When HfN$_3$NbTi (0 1 0) [Imm2, orthorhombic] (film 8.7 angstroms in thickness) is calculated with DFT-PBEsol, the work function Φ is 2.78 eV. When a neutral Sc-site vacancy in GaMgO$_4$Sc [R3m, rhombohedral] (28-atom supercell, referenced to the pure elements) is calculated with DFT (LDA) (remark: doubtful: it includes the strain energy of another functional's geometry), the E$_{form}$ is 14.56 eV. We ran PBE+D3(BJ) on the (10-10) surface of NiAs-type SnCu [P63/mmc] (7.1 Å film) and found that its work function Φ is 4.13 eV. When In-site Cd (site 1 of 2) in GaInPSb [Pm, monoclinic] (substitution level 1/8) is calculated with DFT-PBEsol, the a-axis length is 6.073 Å, the b-axis lattice constant is 4.149 Å, the unit cell dimension c is 8.438 Å, the mean distance between the dopant and its 4 nearest neighbours is 2.667 Å and the volume change per atom is -0.885 %. When a freestanding sheet of S$_5$Se$_3$Sn$_2$Zr$_2$ [Pm, monoclinic] (number of layers: 1) is calculated with PBE+D3(BJ), the nearest-neighbor distance averaged over all atoms is 2.561 Å, the z$_{max}$ − z$_{min}$ of the atomic positions is 3.162 Å, the a-axis length is 6.502 Å and the b-axis lattice constant is 7.365 Å. When the (110) surface of LaSO [Cmce] (8.2 Å film) is calculated with HSE06@PBE, the valence band maximum below the vacuum level is 4.37 eV. We ran PET-OMAD-S (machine-learned potential) on a neutral As-on-N antisite (next to 1 Al) in InAl3N3As [P3m1] (under +3% of biaxial strain in the (0001) plane (on the ordered crystal's own axes), 32-atom cell, from the pure elements) and found that its E$_{form}$ is 2.40 eV. When rock salt CsI (0 0 1) (film 7.8 angstroms in thickness) is calculated with r2SCAN+D4, the calculated band-gap energy is 4.60 eV. Experiment gives bulk CsI (phase not stated) a band gap of 6.2 eV (Tl-activated, approximate). When GeSi$_3$Zr$_2$ (1 0 0) [C2, monoclinic] (film 6.7 angstroms in thickness) is calculated with DFT (LDA), the DOS within ~0.2 eV of E$_F$ is 0.561 states/eV per atom. When N-site P (next to 3 Ti and 3 Zr) in HfN$_3$TiZr [P3m1, trigonal] (substitution level 1/12) is calculated with DFT-PBEsol, the DOS within ~0.4 eV of E$_F$ is 0.345 states/eV per atom. When Lu$_2$O$_7$Si$_2$ (1 1 0) [C2/m, monoclinic] (film 5.3 angstroms in thickness) is calculated with DFT-PBEsol, the E$_{vac}$ − E$_{CBM}$ is 2.90 eV. We ran hybrid DFT (HSE06) on a freestanding sheet of SSeSn (remark: doubtful) and found that its E$_{vac}$ − E$_{CBM}$ is 5.11 eV. When BaO$_4$SrTi (1 0 0) [I4mm, tetragonal] (film 3.9 angstroms in thickness) is calculated with SevenNet-l3i5 (machine-learned potential), the surface energy σ is 0.65 J/m^2. We ran DFT-PBE on aragonite-type CO$_3$Sr (0 0 1) (film 4.3 angstroms in thickness) and found that its surface energy σ is 0.51 J/m^2. We ran SevenNet-0 (machine-learned potential) on GeO$_4$Si [C222$_1$, orthorhombic] and found that its E$_{form}$ is -2.24 eV/atom. We ran DFT-PBE on Hg$_2$Te$_3$Zn (0 1 0) [Imm2, orthorhombic] (film 13.8 angstroms in thickness) and found that its valence band maximum below the vacuum level is 5.00 eV. We ran GFN1-xTB (tight binding) on Pb$_2$SeTe [P4/mmm, tetragonal] and found that its atomic volume is 28.2 Å3/atom. When C$_4$Nb$_3$Ru$_2$Ta$_3$ [P$\bar{3}$m1, trigonal] is calculated with DFT-PBE, the a-axis length is 3.127 Å and the unit cell dimension c is 18.59 Å. We ran WC on As-site Sn (site 3 of 3) in As$_5$In$_6$P [P2, monoclinic] (substitution level 1/10) and found that its calculated E$_{LUMO}$ − E$_{HOMO}$ is 0.000 eV. When Ni-site Li (next to 9 Ni and 3 Pt) in FeNi$_4$Pt [P3m1, trigonal] (25% Li doping) is calculated with DFT-PBEsol (remark: doubtful), the unit cell dimension c is 12.35 Å. We ran DFT-PBEsol on the (110) surface of zinc-blende SiGe [F-43m] (7.9 Å film, hydrogen-capped) and found that its E$_{vac}$ − E$_{CBM}$ is 3.41 eV. We ran DFT (r2SCAN) on a (11-20) film of ScB2 (about 8 Å thick, with Zr for the outermost Sc) and found that its calculated band-gap energy is 0.00 eV. When C-site P (next to 3 Ti and 3 Zr) in C$_3$Ti$_2$Zr [P$\bar{3}$m1, trigonal] (substitution level 1/12) is calculated with DFT-PBE, the DOS within ~0.4 eV of E$_F$ is 0.205 states/eV per atom. We ran DFT (LDA) on a freestanding sheet of InTe [P6$_3$/mmc, hexagonal] (number of layers: 1) and found that its calculated E$_g$^dir is 1.510 eV. Experiment gives InTe (P63/mmc) a band gap of 1.8 eV (film, 2 layers, scanning tunnelling spectroscopy).